Computed values

Task: estimate the LDA result for a 2D sheet of AgHS (Aem2) (4 layers).
Answer: CBM depth below vacuum 3.77 eV

Q: What does PBEsol give for Ag on the Au site (next to 12 Au) in RhAu$_7$ (Fm$\bar{3}$m) (1 in 28)?
A: The energy of substitution is -0.27 eV.

Q: What does r2SCAN give for a neutral Si vacancy in HfTa2Si2 (P4/mbm) (40-atom cell)?
A: The density of states within about 0.4 eV of the Fermi energy is 0.298 states/eV per atom.

Q: What does PBEsol give for the In$_3$Ga$_2$P$_5$(100) surface (C2) (13.5 Å film)?
A: The CBM depth below vacuum is 3.56 eV.

Task: estimate the r2SCAN result for the SrCaAuAg(110) surface (F$\bar{4}$3m) (10.5 Å film) (remark: doubtful).
Answer: density of states within about 0.2 eV of the Fermi energy 0.761 states/eV per atom

Task: estimate the PBEsol result for H substituting for O (4-fold site) in In2Si2O7 (Fd-3m) (1 in 28).
Answer: energy of substitution 5.18 eV

Task: estimate the LDA result for a (100)-oriented slab of La$_2$NBi (about 7 Å thick).
Answer: calculated electronic band gap 0.00 eV

Q: What does LDA give for Ti$_3$MoAl$_2$ (P$\bar{3}$m1) (remark: doubtful: it includes the strain energy of another functional's geometry)?
A: The formation enthalpy is -0.40 eV atom⁻¹.

Q: What does r2SCAN give for the (110) surface of HfRuCoAl (F-43m) (6.5 Å film)?
A: The γ$_{surf}$ is 2.53 J/m^2.

Task: estimate the PET-MAD-S 1.6 (machine-learned potential) result for the TiSiGe(001) surface (P2/c) (6.3 Å film).
Answer: γ$_{surf}$ 1.63 J/m^2

Task: estimate the rVV10 result for the (001) surface of MgSi2O5 (Cmcm) (19.2 Å film).
Answer: calculated electronic band gap 3.37 eV

Q: What does vdW-DF3-opt2 give for W substituting for V (5-fold site) in Ti2V3C4 (C2/m) (1 in 9)?
A: The density of states within about 0.4 eV of the Fermi energy is 0.426 states/eV per atom.

Task: estimate the HSE06 result for a neutral Os vacancy in NbOsSb (F-43m) (24-atom cell).
Answer: calculated gap between the highest occupied and lowest unoccupied levels 0.000 eV

Q: What does r2SCAN give for neutral interstitial C in Yb$_5$Sn$_3$ (I4/mcm) (32-atom cell, Sn-rich) (remark: doubtful)?
A: The E$_{form}$ is 0.68 eV.

Q: What does r2SCAN+rVV10 give for the Ba$_2$ScO$_4$(001) surface (I4/mmm) (19.8 Å film)?
A: The γ$_{surf}$ is 0.67 J/m^2.

Q: What does HSE12 give for the SrGaSiH(11$\bar{2}$0) surface (P3m1) (8.3 Å film) (remark: doubtful: it includes the strain energy of another functional's geometry)?
A: The γ$_{surf}$ is 0.89 J/m^2.

Task: estimate the evGW0@PBEsol result for SnSi$_2$Ge$_3$ (Cc).
Answer: calculated widest band gap in the vicinity of the Fermi level 0.576 eV and calculated gap between the highest occupied and lowest unoccupied levels 0.576 eV

Task: estimate the r2SCAN result for the (100) surface of ZrCuGeAs (P4/nmm) (7.4 Å film).
Answer: mean nearest-neighbour distance 2.512 angstrom, vertical distance between the film's topmost and bottommost nuclei 6.008 angstrom and closest atom–atom distance 2.361 angstrom

Q: What does PBEsol give for Ti on the Hf site in Mg$_3$Hf$_2$ (R$\bar{3}$m) (1 in 14)?
A: The density of states within about 0.4 eV of the Fermi energy is 0.669 states/eV per atom.

Q: What does r2SCAN+rVV10 give for the neutral P self-interstitial in CaMgCu$_2$P$_2$ (P$\bar{3}$m1) (24-atom cell, from the pure elements)?
A: The E$_{form}$ is 2.12 eV.

Task: estimate the PBEsol result for a (100) film of TiPt8 (about 8 Å thick, with Ni for the outermost Pt).
Answer: mean nearest-neighbour distance 2.511 angstrom, height difference Δz between the highest and lowest atoms 6.399 angstrom and shortest interatomic distance between a substituted site and the remainder of the film 2.454 angstrom

Task: estimate the PBEsol result for neutral interstitial H in BaCu$_2$GeS$_4$ (P3$_1$21) (24-atom cell).
Answer: calculated widest band gap in the vicinity of the Fermi level 1.202 eV and calculated gap between the highest occupied and lowest unoccupied levels 0.000 eV
As measured, undoped BaCu2GeS4 (P3121) has a band gap of 2.47 eV (powder).

Q: What does r2SCAN+D3(BJ)+SOC give for the (001) surface of ZrTa8Nb2 (C2/m) (14.3 Å film)?
A: The workfunction is 3.79 eV.

Q: What does PBEsol give for the PbGeTeO$_6$(11$\bar{2}$0) surface (P312) (10.2 Å film)?
A: The ionization potential is 7.20 eV.